According to GGA-PBEsol, Nb₃Au₂ [I4/mmm, No. 139] has a mean atomic volume of 17.3 A^3/atom. As measured, it has a volume of 17.34 Å³/atom (diffraction).